First-principles data

compound & space group & case & method & remark & result & lab value \\
\hline
ReSSe & No. 187 & - & PBE+D3(BJ) & - & bulk modulus 39 GPa & - \\
Mg2BeZnTe4 & R3m & - & LDA & - & electron effective mass 0.14 m_e & - \\
Pt5S4 & No. 14 & - & r²SCAN & - & formation energy -0.42 eV/atom & - \\
BiRuO3 & No. 161 & +1.5% biaxial strain parallel to (0001) & GGA-PBEsol & - & strain normal to the (0001) plane -1.537 % & - \\
VTa2NbO8 & No. 65 & - & rSCAN & - & magnetic moment 0.30 μB/atom & - \\
BaCr2Sb2S & P4/mmm & - & GGA-PBEsol & - & calculated band gap 0.00 eV & - \\
CoO & R3m & -2% biaxial strain in the (0001) plane & rigid-ion Morse (force field) & doubtful & energy relative to the unstrained cell 6.734 meV/atom; mean in-plane stress, positive in tension -4.593 GPa & - \\
BeCd2 & No. 38 & - & PET-MAD-S 1.6 (machine-learned potential) & - & formation energy 0.30 eV/atom & - \\
Cu2ZnTiS4 & No. 121 & - & r²SCAN & - & bulk modulus 84 GPa & - \\
Te & No. 65 & - & GGA-PBEsol & - & density of states within about 0.4 eV of the Fermi level 0.578 states/eV per atom; energy relative to the P3221 structure 22.19 meV/atom & - \\
Cu3CSe & No. 47 & +1.5% uniaxial strain parallel to [100] & GGA-PBE & - & volume 14.0 Å³/atom & - \\
rock-salt CrN & No. 225 & - & AM05 & not the ground state & density of states within about 0.2 eV of the Fermi level 0.847 states/eV per atom; mean Fermi velocity 3.379 10⁵ m/s; spin polarisation near the Fermi level 24.07 %; largest spin moment on one atom 1.322 μB & ordered moment = 2.4 μB (for Cr, in the orthorhombic phase below the Néel point, by neutron diffraction) \\
EuRhPdAl9 & P-6m2 & - & GGA-PBEsol & - & magnetic moment 0.60 μB/atom & - \\
ordered NaBr0.25Cl0.75 & No. 221 & +4.5% equibiaxial strain in (001), other strain components zero & revPBE+D3(BJ) & - & energy relative to the unstrained cell 17.76 meV/atom; mean in-plane stress, positive in tension 2.415 GPa & - \\
Sr3HfTiO7 & I4mm & +1% biaxial strain in the (110) plane & r²SCAN & - & electron effective mass 0.72 m_e & - \\
PbSiO4 & I41md & - & GGA-PBE & - & electron effective mass 0.14 m_e & - \\
TlGa3AlSb5 & No. 160 & - & HSE06 & - & calculated band gap 0.00 eV & - \\
La2RuFeSi2 & No. 115 & - & PET-OMat-S (machine-learned potential) & - & lowest optical phonon at the zone centre (negative if imaginary) 87.81 cm⁻¹ & - \\
Y3AlO6 & No. 8 & - & GGA-PBE & doubtful & hole mass (harmonic mean over directions) 1.370 m_e & - \\
PtFeNi2 & Pmmm & - & LAK & not the ground state & magnetic moment 0.00 μB/atom & - \\
ordered MoS1.5Se0.5 & - & 2D sheet & GGA-PBE & - & calculated smallest direct gap 1.595 eV & - \\
nisbite (NiSb2) & - & - & GGA-PBEsol & - & volume 20.6 Å³/atom & volume = 19.00 Å³/atom (diffraction) \\
Hf3BC2 & No. 139 & at 12 GPa & rSCAN & - & density of states within about 0.2 eV of the Fermi level 0.245 states/eV per atom & - \\
ordered Sn0.375Ge0.625 & No. 156 & - & SevenNet-l3i5 (machine-learned potential) & - & formation energy 0.05 eV/atom & - \\
ordered Ge0.5Si0.5O2 & No. 173 & -1% biaxial strain parallel to (0001) & GGA-PBE & - & volume 16.7 Å³/atom & - \\
Na2S & No. 62 & - & GGA-PBEsol & - & calculated band gap 2.14 eV & - \\
ordered In0.5Al0.5P & No. 160 & -1% biaxial strain parallel to (0001) & GGA-PBE & - & volume 23.2 Å³/atom & - \\
ZnO & No. 216 & +1.8% [001]/[110] shear strain & PBE+D4+U & - & electron effective mass 0.19 m_e & unstrained ZnO (phase not stated): electron mass = 0.27 m_e (4 K) \\
TiPtTe4 & P2/m & - & LDA & - & density of states within about 0.2 eV of the Fermi level 0.627 states/eV per atom; largest spin moment on one atom 0.000 μB & - \\
PbCdS2O6 & No. 6 & +1.5% equibiaxial strain in (001), other strain components zero & GGA-PBEsol & - & mean distance to the nearest neighbour 1.729 Å; shortest distance from O to its first shell of neighbours 1.532 Å; longest distance from O to its first shell of neighbours 1.555 Å & - \\
CaMoSe2Cl & No. 119 & at the lattice parameters of CaMoS2Cl & LDA & - & mean distance to the nearest neighbour 2.443 Å; mean distance from the Se site to its 2 nearest neighbours 2.309 Å & - \\
PX-phase PbTiO3 & - & - & GGA-PBE & - & formation energy -2.30 eV/atom & PbTiO3 (distorted CaTiO3 type, P4mm): formation enthalpy = -286.5 kcal/mol (298 K) \\